Computed values

Crystal & Symmetry & System & Functional & Remark & Result & lab value \\
\hline
Co5Cu3 & Fmm2 & - & GGA-PBE & - & calculated band gap 0.00 eV & - \\
Ni3Pt5Ge2Si6 & Pm & under uniaxial strain of +1.2% in the [100] direction & PET-OMat-S (machine-learned potential) & - & V/N 14.5 A^3/atom & - \\
SiWO4 & Cmmm & - & LDA & - & V/N 9.2 A^3/atom & - \\
α-AuO2F6 & - & biaxially strained by +1.5% in the (001) plane & rev-vdW-DF2 & - & V/N 13.1 A^3/atom & unstrained AuO2F6 (P-1): volume = 13.27 Å³/atom (diffraction) \\
pyrite-type CdSe2 & - & - & LDA (VWN) & - & calculated band gap 0.47 eV & - \\
HgI & F-43m & - & rSCAN & doubtful: it includes the strain energy of another functional's geometry & enthalpy of formation -0.06 eV/atom & Hg2I2 (tetragonal, I4/mmm): formation enthalpy = -121.3 kJ/mol \\
LaYCuO4 & Aem2 & - & GGA-PBE & - & DOS near E_F (about ±0.4 eV) 0.160 states/eV per atom & - \\
ordered Rb0.5K0.5Cl & P4/mmm & under uniaxial strain of -2.4% in the [001] direction & r²SCAN & - & calculated direct gap E_g,dir 5.535 eV & - \\
TaWMo2P4 & Pmm2 & - & GGA-PBEsol & - & DOS near E_F (about ±0.2 eV) 0.366 states/eV per atom & - \\
Al2Se2ClBr & Pmm2 & biaxially strained by +2.4% in the (001) plane & PBEsol+D3(BJ) & - & strain energy 9.891 meV atom⁻¹; direction-averaged in-plane stress σ_ip (positive for tension) 3.197 GPa & - \\
NbTiN2 & I41/amd & - & LDA & - & DOS near E_F (about ±0.2 eV) 0.437 states/eV per atom; relative energy vs. the C2/m polymorph -0.47 meV atom⁻¹ & - \\
Pb3Zr2O7 & I4/mmm & - & r²SCAN & - & ρ 8.369 g/cm³; avg. NN distance r_NN 2.197 Å; unit cell dimension a 4.156 Å; length of lattice vector c 21.05 Å & - \\
PtAgCuAl & Pmmm & - & SCAN & doubtful: it includes the strain energy of another functional's geometry & enthalpy of formation -0.46 eV/atom & - \\
FeKCl4 & P21/c & nonmagnetic calculation & r²SCAN & - & unit cell dimension a 7.414 Å; unit-cell parameter b 9.406 Å; length of lattice vector c 11.37 Å; ρ 2.422 g/cm³; avg. NN distance r_NN 2.294 Å & - \\
Na2TaNbO6 & R-3 & - & SevenNet-0 (machine-learned potential) & doubtful: the cell is unstable against strain in DFT & elastic stiffness constant C11 230.9 GPa; elastic stiffness constant C12 79.44 GPa; elastic stiffness constant C13 83.76 GPa; elastic stiffness constant C33 222.9 GPa; elastic stiffness constant C44 -7.68 GPa & - \\
AlZr3 & Pm-3n & - & r²SCAN & - & DOS near E_F (about ±0.2 eV) 1.083 states/eV per atom; Hill-averaged shear modulus G_H 50.89 GPa; polycrystalline Young's modulus (Hill) 130.7 GPa; elastic stiffness constant C11 181.4 GPa; elastic stiffness constant C12 60.43 GPa; elastic stiffness constant C44 45.32 GPa & AlZr3 (L1_2, Pm-3m): Young's modulus = 135 GPa \\
HfSiC2 & R3m & - & r²SCAN & - & V/N 13.1 A^3/atom & - \\
AuNaF4 & I4/mcm & - & GGA-PBE & doubtful & hole effective mass (harmonic mean over directions) 2.434 mₑ & - \\
CoIr & R-3m & biaxially strained by +0.5% in the (0001) plane & GGA-PBEsol & - & DOS near E_F (about ±0.4 eV) 1.298 states/eV per atom; largest on-site spin moment 1.467 μ_B; strain energy 1.329 meV atom⁻¹; direction-averaged in-plane stress σ_ip (positive for tension) 3.451 GPa & - \\
TiVSi4 & Amm2 & - & AM05 & doubtful: it includes the strain energy of another functional's geometry & enthalpy of formation -0.57 eV/atom & - \\
HfMo2Si6 & C222 & - & r²SCAN & - & enthalpy of formation -0.41 eV/atom & - \\
ZnCu2Ni & P4/mmm & - & GGA-PBE & - & DOS near E_F (about ±0.2 eV) 0.288 states/eV per atom; Fermi velocity averaged over the Fermi surface 6.231 10⁵ m/s & - \\
C3Si5 & Amm2 & - & GGA-PBE & doubtful: it includes the strain energy of another functional's geometry & enthalpy of formation 0.51 eV/atom & - \\
CuRhCo6Ta4 & Cm & biaxially strained by -1.6% in the (100) plane & GGA-PBEsol & - & d_max from Co to its first coordination shell 2.962 Å; (100) out-of-plane strain 1.415 % & - \\
Co8Ta3Ti & P3m1 & - & GGA-PBE & doubtful: it includes the strain energy of another functional's geometry & enthalpy of formation -0.20 eV/atom & - \\
ordered Hg0.5Zn0.5S & P3m1 & under uniaxial strain of +3% in the [11-20] direction & GGA-PBEsol & - & V/N 22.4 A^3/atom & - \\
Al6ZnSiN8 & Pm & biaxially strained by +1.5% in the (010) plane & HSE06@PBE & - & calculated band gap 4.70 eV & - \\
ordered HgS0.5Te0.5 & R3m & under uniaxial strain of -0.75% in the [11-20] direction & Stillinger-Weber (force field) & - & strain energy 0.213 meV atom⁻¹; uniaxial stress σ (positive in tension) -0.298 GPa & - \\
NaLaHf2O6 & Cmmm & - & GGA-PBE & doubtful & hole effective mass (harmonic mean over directions) 1.599 mₑ & - \\
NiFeLi2O4 & I-4m2 & biaxially strained by -0.8% in the (110) plane & GGA-PBEsol & - & near-E_F spin polarization -49.97 %; largest on-site spin moment 2.705 μ_B; strain energy 1.044 meV atom⁻¹; direction-averaged in-plane stress σ_ip (positive for tension) -2.088 GPa & - \\
ZrC & P63mc & initial symmetry P63mc, configuration 2 & RPBE & - & calculated band gap 0.60 eV & - \\
Pb3SnTeSe3 & Cm & - & MACE-MPA-0 (machine-learned potential) & - & V/N 31.6 A^3/atom & - \\